First-principles data

## Al2PtIrMg4 (space group P-6m2, #187), -2% biaxial strain in the (0001) plane
DFT-r2SCAN results
remark: doubtful
N(E) within ~0.2 eV of EF: 0.347 states/eV per atom

## ψ-In2Au3
DFT-r2SCAN results
ρ: 12.82 g/cc
avg. NN distance rNN: 2.795 Å
unit-cell parameter a: 4.629 Å
c lattice constant: 5.728 Å
average distance from the Au site to its first coordination shell: 2.987 Å
measured: a = 4.537, c = 5.659 Å (X-ray diffraction)

## Sn3Ge3Se2Te4 (space group Cm)
DFT (LDA) results
calculated direct band gap: 0.393 eV

## NiTi3S6 (space group R-3, #148), +0.8% biaxial strain in the (0001) plane
AM05 results
N(E) within ~0.2 eV of EF: 0.357 states/eV per atom
ΔE vs. the undeformed cell: 1.248 meV per atom
average of the two in-plane principal stresses (tension taken as positive): 1.415 GPa

## AlNi4Ca4 (space group C2/m, #12)
MACE-MPA-0 (machine-learned potential) results
average volume per atom: 20.9 Å³/atom

## Ir4RhFe (space group Amm2, #38)
DFT-r2SCAN results
net magnetization: 0.52 Bohr magnetons per atom

## ZrLa2MgO6 (space group R-3, #148), +1% biaxial strain in the (0001) plane
DFT-HSE06 results
calculated Eg: 5.97 eV

## Sc2TiSbO6 (space group R3)
DFT-PBEsol results
net magnetization: 0.10 Bohr magnetons per atom

## NbTi2N3 (space group Immm, #71), -2% biaxial strain in the (010) plane
DFT-r2SCAN results
N(E) within ~0.2 eV of EF: 0.412 states/eV per atom
ΔE vs. the undeformed cell: 20.11 meV per atom
average of the two in-plane principal stresses (tension taken as positive): -16.58 GPa

## Al2CaS4 (space group I422, #97), -0.8% uniaxial strain along [100]
DFT-PBEsol results
conduction-band effective mass: 0.47 m₀

## FeCdSn5 (space group Ama2)
DFT (LDA) results
N(E) within ~0.4 eV of EF: 0.611 states/eV per atom

## ordered Mg0.75Cd0.25O (space group Pmmm, #47)
r²SCAN+rVV10 results
remark: doubtful: it includes the strain energy of another functional's geometry
ΔHf: -2.56 eV/atom

## Ru3CoAl4 (space group I4/mmm), +1.5% biaxial strain in the (110) plane
DFT-r2SCAN results
N(E) within ~0.2 eV of EF: 0.613 states/eV per atom
ΔE vs. the undeformed cell: 6.622 meV per atom
average of the two in-plane principal stresses (tension taken as positive): 5.541 GPa

## Mo5Ag2 (space group C2/m)
optB88-vdW results
remark: doubtful: it includes the strain energy of another functional's geometry
ΔHf: 0.45 eV/atom

## Ga4BN2P3 (space group R3m, #160)
PET-OMAD-S (machine-learned potential) results
lowest q = 0 optical phonon frequency ν_opt (minus sign if imaginary): -232.4 cm^-1

## ordered Sc0.75In0.25N (space group C2/c, #15)
DFT-PBEsol results
average volume per atom: 11.5 Å³/atom

## RuIn2 (space group P4/mmm)
vdW-DF-cx results
N(E) within ~0.4 eV of EF: 0.481 states/eV per atom

## AlZn2LiSe4 (space group I-4, #82)
DFT-r2SCAN results
average volume per atom: 22.7 Å³/atom

## NaCl (space group R3m), +1.5% biaxial strain in the (11-20) plane
DFT-r2SCAN results
unit-cell parameter a: 4.436 Å
c lattice constant: 42.06 Å
ρ: 1.655 g/cc
avg. NN distance rNN: 2.668 Å
min. Cl–1NN distance: 2.663 Å
longest Cl–X distance (X = first-shell neighbor): 2.690 Å
measured: unstrained NaCl (halite, Fm-3m): density 2.16 g/cm³ (298 K)

## BiGa2AlN4 (space group Ama2)
DFT-PBEsol results
remark: doubtful: it relaxed to a cell whose proportions differ from the given one's by over 8%
hole conductivity effective mass (directional harmonic mean): 0.902 m₀
ΔE vs. I-4 order: 0.795 meV per atom

## LiCaAs (space group P-6m2, #187)
AM05 results
remark: doubtful: the gap is so narrow that the bands may be inverted
conduction-band effective mass: 0.60 m₀

## ZnMnGe (space group P4/nmm)
DFT (LDA) results
remark: not the ground state
N(E) within ~0.2 eV of EF: 0.573 states/eV per atom
DOS spin polarization near EF: -0.87 %
highest spin moment of any atom: 1.780 μ_B

## Hf3ZrN2Te2 (space group P3m1)
rSCAN results
remark: doubtful: it includes the strain energy of another functional's geometry
ΔHf: -1.21 eV/atom

## SnCdCu2Se4 (space group Amm2, #38)
vdW-DF-C09 results
remark: doubtful: it includes the strain energy of another functional's geometry
ΔE vs. I-42m order: 40.32 meV per atom

## MnB4 (space group Pnnm), -0.75% uniaxial strain along [001]
PBEsol+DMFT results
calculated Eg: 0.00 eV

## Na2AlF6 (space group P-3m1), at 15 GPa
DFT (LDA) results
N(E) within ~0.2 eV of EF: 0.846 states/eV per atom

## Cu2ScO4 (space group I41/a, #88)
MACE-MPA-0 (machine-learned potential) results
average volume per atom: 10.2 Å³/atom

## CdAg3KC6N6 (space group P312, #149), +1.5% biaxial strain in the (0001) plane, other dimensions held
PBE0 results
calculated Eg: 4.42 eV

## MgAgAs-type NiErSb
DFT (LDA) results
N(E) within ~0.2 eV of EF: 3.549 states/eV per atom
mean carrier speed at the Fermi energy: 0.482 10⁵ m/s
DOS spin polarization near EF: -93.20 %
highest spin moment of any atom: 2.583 μ_B

## Cu2C2N2SeS (space group Pm, #6)
PET-MAD-S 1.6 (machine-learned potential) results
average volume per atom: 18.1 Å³/atom

## InYBi2O6 (space group Pc, #7), +1.2% biaxial strain in the (001) plane
DFT-r2SCAN results
average volume per atom: 14.9 Å³/atom

## SnNa2BrI3 (space group I4mm, #107)
DFT-HSE06 results
ΔHf: -1.01 eV/atom